Simulation summary

Crystal & Space group & Case & Theory & Volume [Å^3/atom] & measured \\
\hline
Bi4TeSe5 & Cm & - & rVV10 & 31.0 & - \\
Mg2PbHgTe4 & P3m1 & - & r2SCAN+rVV10 & 36.7 & - \\
cubic ReO3 & Pm-3m & external pressure of 3 GPa & SOGGA & 13.2 & ReO3 (Pm-3m) at ambient pressure: volume 13.02 Å³/atom (diffraction) \\
Ba4Au2AsP & P2/m & - & MS1 & 38.0 & - \\
RhAu2Fe & I-4m2 & external pressure of 4 GPa & SevenNet-l3i5 (machine-learned potential) & 15.5 & - \\
Pt6SiGe3 & C2/m & - & PET-OMat-S (machine-learned potential) & 16.2 & - \\
PtTiZr & I4mm & - & r2SCAN & 17.9 & - \\
B2NAs & R3m & - & PET-OMat-S (machine-learned potential) & 9.9 & - \\
K2AsF5 & I4mm & - & HSE06 & 17.9 & - \\
CrB-type ScSi & Cmcm & - & r2SCAN+rVV10+SOC & 18.0 & - \\
AlGaInBSb4 & Pm & - & PBEsol & 27.2 & - \\
TiNbMo3Al & Amm2 & - & HSE12s & 15.6 & - \\
Zn2HgMgSe4 & P-4m2 & under biaxial strain of -1.5% in the (001) plane & HSE06 & 25.2 & - \\
Sc3As2S & Immm & -1% biaxial strain in the (100) plane & LDA & 18.2 & - \\
rock-salt TiC & Fm-3m & - & optB88-vdW & 10.2 & volume 10.13 Å³/atom (diffraction) \\
AlAu2Ag & P6_3/mmc & - & HISS+SOC & 17.7 & - \\
Zn3S2Te & P3m1 & - & PET-MAD-S 1.6 (machine-learned potential) & 22.4 & - \\
D019 Al3Ti & - & - & r2SCAN & 15.6 & - \\
CaBaO2 & P6_3/mmc & - & r2SCAN+D3(BJ)-ATM & 16.8 & - \\
In2CuAuTe4 & I-42m & - & WC & 30.9 & - \\
Pb2CsF5 & I4/mmm & under uniaxial strain of +1.6% in the [100] direction & PET-MAD-S 1.6+D3(BJ) (machine-learned potential) & 19.2 & - \\
AgRbH3 & I4/mmm & - & PBEsol & 14.6 & - \\
SnMg2GeSe6 & R3 & - & HSE06 & 23.4 & - \\
InGaS2Te & Cc & - & SCAN+rVV10 & 27.8 & - \\